DFT results

optB88-vdW run on Pd7Au3 intermetallic (C2/m, monoclinic), (100)-oriented surface, 14.0 Å thick finished: work function Φ = 5.1 eV
DFT-r2SCAN run on D022 MoNi3 (I4/mmm, tetragonal) finished: mean density of states in a window of roughly ±0.2 eV centred on EF = 0.716 states/eV per atom, ⟨vF⟩ = 3.218 10⁵ m/s
DFT-HSE06 run on MgIrRhAl intermetallic (F-43m, cubic), neutral Al antisite on the Rh site (AlRh), 32-atom host supercell, chemical potentials taken from the elemental phases (remark: doubtful: it includes the strain energy of another functional's geometry) finished: energy of formation = 1.2 eV
DFT-r2SCAN run on D019 Fe3Ge finished: mean density of states in a window of roughly ±0.4 eV centred on EF = 0.572 states/eV per atom, spin polarisation of the electronic states near the Fermi level = -26.59 %, largest atomic spin magnetic moment = 2.680 μ_B; vs experimental value: ordered moment = 2 μB (hexagonal kagome, Mn3Sn type, for Fe)
DFT-HSE06 run on ZrFe4Al8 intermetallic (I4/mmm, tetragonal) finished: mean density of states in a window of roughly ±0.4 eV centred on EF = 0.314 states/eV per atom, spin polarisation of the electronic states near the Fermi level = -16.85 %, largest atomic spin magnetic moment = 2.409 μ_B
rVV10 run on HfSeTe (C2/m), neutral H interstitial, 36-atom cell finished: mean density of states in a window of roughly ±0.4 eV centred on EF = 0.238 states/eV per atom
DFT-HSE06 run on barium lanthanum titanium oxide (Ba2LaTi2O7) (I4/mmm, tetragonal) finished: mean density of states in a window of roughly ±0.4 eV centred on EF = 0.229 states/eV per atom
DD-RSH-CAM run on BaCa2MgSi2O8 (P-3, trigonal), Si-site Sb (SbSi), 1 in every 6 substituted (remark: doubtful) finished: calculated largest gap near EF = 3.835 eV
DFT (LDA) run on B20 RuGe (P2_13, cubic), Ge-site Te (TeGe), 1 in every 16 substituted (remark: doubtful: a missing or small moment may come from starting with too little spin, or none) finished: total magnetization of the cell = 0.007 μ_B, largest atomic spin magnetic moment = 0.001 μ_B
optB86b-vdW run on Bi2SbTe (R-3m, rhombohedral) finished: mean density of states in a window of roughly ±0.2 eV centred on EF = 0.659 states/eV per atom, ⟨vF⟩ = 9.924 10⁵ m/s
DFT-PBEsol run on zinc vanadium oxide (ZnV2O4) (I4_1/amd, tetragonal), vanadium-site Cr (Cr_V), 1 in every 8 substituted finished: mean density of states in a window of roughly ±0.4 eV centred on EF = 0.557 states/eV per atom, spin polarisation of the electronic states near the Fermi level = 0.80 %, total magnetization of the cell = 1.224 μ_B, largest atomic spin magnetic moment = 2.419 μ_B
DFT (LDA) run on rubidium copper bromide (Rb2CuBr3) (Pnma, orthorhombic), neutral interstitial Cu (Cu_i), 48-atom host supercell, chemical potentials taken from the elemental phases (remark: doubtful: it includes the strain energy of another functional's geometry) finished: energy of formation = 3.3 eV
DFT-r2SCAN run on cesium iron sulfide (CsFe2S3) (C2/m, monoclinic), neutral missing Fe atom (VFe), periodic cell with 24 atoms finished: total magnetization of the cell = 2 μ_B, largest atomic spin magnetic moment = 2.915 μ_B
HSEsol run on strontium manganese palladium arsenide (SrMnPdAs2) (I-4m2, tetragonal), (100)-oriented surface, 8.3 Å thick finished: magnetization M = 0.8 μ_B/atom
DFT-HSE06 run on WS2O (Cmme, orthorhombic) (remark: doubtful: it relaxed to a cell whose proportions differ from the given one's by over 8%) finished: formation energy referenced to the P4/nmm phases of WO3 and WS3 = -14.46 meV/atom
HSE06+D3(BJ) run on NbW2S5Te (Cm, monoclinic), S-site As (AsS) (site 2 of 5), doped with 10% arsenic finished: mean density of states in a window of roughly ±0.4 eV centred on EF = 0.318 states/eV per atom
HSE06+D3(BJ) run on Sn2Ge2S3Se5 (P3m1, trigonal), neutral Sn antisite on the Ge site (SnGe) (next to 6 Se), 36-atom host supercell, chemical potentials taken from the elemental phases (remark: doubtful: it includes the strain energy of another functional's geometry) finished: energy of formation = -0.8 eV
rVV10 run on CrMn3Te8 (R-3m), sheet, 1 layer finished: magnetization M = 0.9 μ_B/atom
DFT (LDA) run on scandium indium sulfide (Sc6InS4) (P2_1/m, monoclinic), neutral interstitial Sc (Sc_i), 44-atom host supercell, chemical potentials taken from the elemental phases (remark: doubtful: it includes the strain energy of another functional's geometry) finished: energy of formation = 2.4 eV
DFT-PBEsol run on Co2As (dicobalt arsenide) (P-62m, hexagonal), As-site Si (SiAs) (site 1 of 2), 1 in every 9 substituted finished: mean density of states in a window of roughly ±0.4 eV centred on EF = 1.053 states/eV per atom, spin polarisation of the electronic states near the Fermi level = -57.91 %, total magnetization of the cell = 10.83 μ_B, largest atomic spin magnetic moment = 0.910 μ_B
SevenNet-0 (machine-learned potential) run on Ta2Nb3Ru (Cmmm), (010) surface, 13.6 Å film finished: γ_surf = 2.1 J m⁻²
DFT-HSE06 run on AgCuPS4 (I-4) finished: mean density of states in a window of roughly ±0.4 eV centred on EF = 0.470 states/eV per atom
DFT-PBEsol run on 2H delafossite copper aluminum dioxide(10-10) surface, 7.4 Å thick finished: electron affinity (EA) = 3.4 eV
DFT (LDA) run on orthorhombic AgCNS (Pnnm, orthorhombic), S-site Te (TeS), 1 in every 8 substituted (remark: doubtful: it includes the strain energy of another functional's geometry) finished: substitutional energy = 1.0 eV